DFT results

SrZn2O3 (Immm, #71) by PBE0 → static dielectric constant ε0 23.9
α-Zn2V2O7 by DFT-HSE06 → static dielectric constant ε0 9.5 [observed: static permittivity 9.67 (polycrystal, microwave dielectric measurement)]
Al4TiO8 (C2/m, #12) by r²SCANh → static dielectric constant ε0 19.2
CuZn2GaS4 (I-4, #82) by DFT-r2SCAN → static dielectric constant ε0 9.0
Mg2ZnS3 (Cc, #9) by r²SCAN+rVV10 → static dielectric constant ε0 6.9
Ba2ZnO2I2 (C2/m, #12) by HSEsol → static dielectric constant ε0 11.2
B3 BeS by DFT-r2SCAN → static dielectric constant ε0 7.1
SrGa4O7 (C2/c, #15) by r²SCANh → static dielectric constant ε0 9.1
Y2O2(O2) (C2/m, #12) by r²SCANh → static dielectric constant ε0 11.2
pyrochlore Lu2Ti2O7 (Fd-3m) by DFT-r2SCAN → static dielectric constant ε0 284.8
orthorhombic CaZrO3 (Pnma) by DFT-r2SCAN → static dielectric constant ε0 37.6 [observed: static permittivity 27 (ceramic, at microwave frequency)]
BaGe2O5 (Cmce, #64) by DFT-HSE06 → static dielectric constant ε0 14.3
SrMg2Al2N4 (Cm, #8) by r²SCANh → static dielectric constant ε0 13.4
tetragonal Sr2MgWO6 by DFT-r2SCAN → static dielectric constant ε0 21.0
BaFeF4 (Cmc21, #36) by r²SCAN+rVV10, with HSE06's ε∞ → static dielectric constant ε0 9.9
MgZn3S4 (P-43m) by HSEsol → static dielectric constant ε0 7.7